First-principles data

Compound, Space group, System, Theory, Result, experiment
rhombohedral AlB3N3P, R3m, -, PBEsol, lowest zone-center optical phonon frequency (negative if imaginary) 138.6 cm^-1, -
4H-zinc sulphide, -, under biaxial strain of +3.6% in the (0001) plane, PBEsol, V/N 20.2 Å³/atom, "unstrained ZnS (4-layer polytype, P63mc): volume = 19.81 Å³/atom (diffraction)"
rhombohedral RhNaF6, R-3, under biaxial strain of -2.4% in the (0001) plane, PBEsol, V/N 14.8 Å³/atom, -
Al6P2As3Sb, P-4m2, -, GFN1-xTB (tight binding), lowest zone-center optical phonon frequency (negative if imaginary) -35.92 cm^-1, -